Computed values

Within rev-vdW-DF2, aluminium nitride (AlN) (space group P63/mmc) is found to have a density of 2.204 g/cm³, an average nearest-neighbor distance of 1.807 Å, a cell parameter a of 3.131 Å, a unit-cell edge length c of 7.278 Å and a ⟨d⟩ from the Al site to its 3 NNs of 1.807 Å. In the lab, AlN (P63mc) shows a density of 3.23 g/cm³ (298 K). In the lab, AlN (graphite-like (g-AlN), P63/mmc) shows a = 3.08 Å (film, few-monolayer epitaxial layer on nitrided Si(111)).

O6PbSnTi2 (space group P4/mmm) was studied in PBEsol, where its density equals 7.192 g/cm³, its average nearest-neighbor distance equals 2.113 Å, its cell parameter a equals 3.910 Å, its unit-cell edge length c equals 7.818 Å and its ⟨d⟩ from the Ti site to its 6 NNs equals 1.955 Å.

Within PBE, InF3 (space group Pm-3m) is found to have a density of 3.870 g/cm³, an average nearest-neighbor distance of 2.096 Å, a cell parameter a of 4.193 Å and a ⟨d⟩ from the In site to its 6 NNs of 2.096 Å. Experimentally, InF3 (hexagonal, R-3c) has a density of 4.39 g/cm³ (298 K).

ordered Ge0.5Si0.5Sb (space group R3m) was studied in rev-vdW-DF2, where its density equals 4.392 g/cm³, its average nearest-neighbor distance equals 2.632 Å, its cell parameter a equals 4.071 Å, its unit-cell edge length c equals 27.21 Å and its ⟨d⟩ from the Ge site to its 3 NNs equals 2.702 Å.

Al2IrLi (space group Fm-3m) was studied in PBE, where its density equals 7.594 g/cm³, its average nearest-neighbor distance equals 2.619 Å, its cell parameter a equals 6.049 Å and its ⟨d⟩ from the Al site to its 8 NNs equals 2.619 Å. In experiments on Al2IrLi (Fm-3m), a = 6.006 Å (diffraction).

Within PBEsol, Cd6Hg2S3Se5 (space group R3m) is found to have a density of 7.580 g/cm³, an average nearest-neighbor distance of 2.758 Å, a cell parameter a of 3.922 Å, a unit-cell edge length c of 77.30 Å and a ⟨d⟩ from the Hg site to its 6 NNs of 2.794 Å.

Ag2HfO4Sn (space group Cm) was studied in rev-vdW-DF2, where its density equals 9.014 g/cm³, its average nearest-neighbor distance equals 2.208 Å, its cell parameter a equals 5.256 Å, its b-axis length equals 5.254 Å, its unit-cell edge length c equals 7.697 Å and its lattice parameter β (conventional cell) equals 90.03 deg.

Within PBEsol, rutile-type zirconium(IV) oxide (space group P42/mnm) is found to have a density of 5.356 g/cm³, an average nearest-neighbor distance of 2.098 Å, a cell parameter a of 4.854 Å, a unit-cell edge length c of 3.243 Å and a minimum nearest-neighbour distance for Zr of 2.098 Å. When ZrO2 (phase not stated) is measured, the density is 5.68 g/cm³ (powder, 298 K).

Within PBE+D3(BJ), zinc monoxide (ZnO) is found to have a density of 5.564 g/cm³, an average nearest-neighbor distance of 1.989 Å, a cell parameter a of 3.263 Å, a unit-cell edge length c of 5.269 Å and a minimum nearest-neighbour distance for Zn of 1.989 Å. Measurements on it find a density of 5.606 g/cm³ (bulk) and a = 3.249, c = 5.206 Å.

Co2I2OSe (space group P4mm) was studied in PBE, where its density equals 5.795 g/cm³, its average nearest-neighbor distance equals 2.421 Å, its cell parameter a equals 3.787 Å, its unit-cell edge length c equals 9.324 Å and its ⟨d⟩ from the Co site to its 2 NNs equals 1.895 Å.

Within PBEsol, L12 LaSn3 (space group Pm-3m) (+2.25% uniaxial strain along [001]) is found to have a density of 7.700 g/cm³, an average nearest-neighbor distance of 3.321 Å, a minimum distance from Sn to its nearest neighbors of 3.321 Å, a maximum first-shell bond length around tin of 3.372 Å and a mean strain normal to the load axis of -0.727 %.

Within PBE, AlMg14Sb (space group P-6m2) is found to have a density of 2.258 g/cm³, an average nearest-neighbor distance of 3.108 Å, a cell parameter a of 6.397 Å, a unit-cell edge length c of 10.14 Å and a ⟨d⟩ from the Sb site to its 12 NNs of 3.198 Å.

ordered Ga0.8Al0.2N (space group R-3m) was studied in PBEsol, where its density equals 6.795 g/cm³, its average nearest-neighbor distance equals 2.088 Å, its cell parameter a equals 2.961 Å, its unit-cell edge length c equals 36.29 Å and its ⟨d⟩ from the Ga site to its 6 NNs equals 2.105 Å.

Within PBEsol, CuHg3 (space group I4/mmm) is found to have a density of 14.37 g/cm³, an average nearest-neighbor distance of 2.997 Å, a cell parameter a of 4.280 Å, a unit-cell edge length c of 8.395 Å and a minimum nearest-neighbour distance for Hg of 2.997 Å.

Within PBEsol, HfC (space group P-6m2) is found to have a density of 12.37 g/cm³, an average nearest-neighbor distance of 2.344 Å, a cell parameter a of 3.201 Å, a unit-cell edge length c of 2.883 Å and a minimum nearest-neighbour distance for Hf of 2.344 Å. As measured, HfC (fcc, Fm-3m) has a density of 12.76 g/cm³.

INPd2 (space group P42) was studied in PBE, where its density equals 6.710 g/cm³, its average nearest-neighbor distance equals 2.097 Å, its cell parameter a equals 7.473 Å, its unit-cell edge length c equals 6.271 Å and its ⟨d⟩ from the I site to its 2 NNs equals 2.712 Å.